{"compound": "orthorhombic MgHg₄S₃Se₂", "space_group": "F222, no. 22", "method": "HSE06", "calculated band gap [eV]": 0.82}
{"compound": "orthorhombic Y₂AgNi₃Ge₄", "space_group": "C222, no. 21", "system": "La-for-Y substitution (La(Y)), substitution level 1/6", "method": "r2SCAN", "density of states within about 0.4 eV of the Fermi level [states/eV per atom]": 0.462}
{"compound": "tetragonal La₂RhIn₈", "space_group": "P4/mmm, no. 123", "method": "r2SCAN", "remark": "doubtful: the average over energy may be far from the value at the Fermi level itself, and can even change the other way", "density of states within about 0.4 eV of the Fermi level [states/eV per atom]": 0.396}
{"compound": "tetragonal TiS", "space_group": "I4₁md, no. 109", "method": "SevenNet-0 (machine-learned potential)", "volume [Å³ per atom]": 14.9, "measured": "TiS (R-3m): volume 14.86 Å³/atom (diffraction)"}
{"compound": "tetragonal YZnRhGe₂", "space_group": "I-4m2, no. 119", "system": "neutral vacant Zn site (Va(Zn)), supercell of 25 atoms", "method": "HSE06", "density of states within about 0.4 eV of the Fermi level [states/eV per atom]": 0.416}
{"compound": "orthorhombic Au₂Ag", "space_group": "Fddd, no. 70", "system": "Cd-for-Ag substitution (Cd(Ag)), substitution level 1/8", "method": "BLYP", "remark": "doubtful: it includes the strain energy of another functional's geometry", "substitution energy [eV]": -0.35}
{"compound": "(010)-oriented orthorhombic Cd₂HgS₂Te surface", "space_group": "Imm2, no. 44", "system": "thickness t = 12.9 Å", "method": "HSE06", "calculated band gap [eV]": 1.33}
{"compound": "KAg2", "space_group": "P63/mmc", "system": "(10-10) surface, 14.9 Å film", "method": "r2SCAN", "work function [eV]": 2.32}
{"compound": "monoclinic Hg₂Ge₂PAs₃", "space_group": "C2, no. 5", "method": "PBEsol+D3(BJ)", "bulk modulus [GPa]": 69}
{"compound": "CaZnAl", "system": "(100) film, about 9 Å thick (on the ordered crystal's own axes), with Ga for the outermost Al", "method": "r2SCAN", "calculated band gap [eV]": 0.00}
{"compound": "(10-10)-oriented trigonal Ta₁₀Ge₇ surface", "space_group": "P-31m, no. 162", "system": "thickness t = 13.4 Å", "method": "PBEsol", "density of states within about 0.2 eV of the Fermi level [states/eV per atom]": 0.599}
{"compound": "monoclinic In₄Ga₃P₃As₄", "space_group": "Cm, no. 8", "system": "neutral Ga-on-As antisite (Ga(As)) (site 1 of 4), supercell of 42 atoms", "method": "HSE06", "calculated widest gap near the Fermi level [eV]": 0.224, "calculated gap between filled and empty levels [eV]": 0.000}